Calculated properties

Crystal  Symmetry  System  lab value  Functional  Remark  Result
Al3NPAs  P3m1  +2.4% uniaxial strain along [0001]  -  PBEsol  -  strain energy 4.608 meV per atom; uniaxial stress (tension positive) 3.725 GPa
α-LiAlO2  -  +0.8% [1-100] uniaxial strain  unstrained LiAlO2 (P41212): volume 10.52 Å³/atom (diffraction)  PBE  -  atomic volume 8.3 A^3/atom
MoNbSeTe3  P3m1  -  -  MACE-MPA-0 (machine-learned potential)  doubtful: it includes the strain energy of another functional's geometry  ΔH_f -0.49 eV per atom
Zr2WSiO8  R3m  uniaxial strain ∥ [0001]: +2.25%, transverse dimensions constant  -  r²SCAN  -  strain energy 5.624 meV per atom; uniaxial stress (tension positive) 3.316 GPa
HfCo2PdSi4  Pm  -  -  SevenNet-0 (machine-learned potential)  -  atomic volume 13.9 A^3/atom
Cd2As3I  C2/c  +4.5% biaxial strain in the (001) plane, other dimensions held  -  PBE  -  calculated smallest direct gap 0.907 eV
GeSc2TiO6  R3  -  -  r²SCAN  doubtful  harmonic mean of the directional hole effective masses 5.046 m0
InGaAsSb  Pmm2  -  -  PBEsol  -  minimum optical phonon frequency ω_min at the Γ point (imaginary modes negative) 47.02 cm-1
TiMoMn2  Fm-3m  -  -  PET-OMat-S (machine-learned potential)  -  minimum optical phonon frequency ω_min at the Γ point (imaginary modes negative) 217.3 cm-1
In2TeSe  P-6m2  +3% (0001) biaxial strain  -  r2SCAN+D3(BJ)  -  lattice constant a 4.297 angstrom; unit cell dimension c 34.00 angstrom; volumetric mass density 5.329 g/cm3; average nearest-neighbor distance ⟨d_NN⟩ 2.764 angstrom; minimum first-shell distance around Te 2.840 angstrom; longest Te–neighbour distance in the first coordination sphere 2.841 angstrom
Lu2Cr12As7  Pm  -  -  PBE  -  total magnetic moment per atom 0.06 μB/atom
IrCo5  Cmmm  -  -  PBEsol  -  atomic volume 11.0 A^3/atom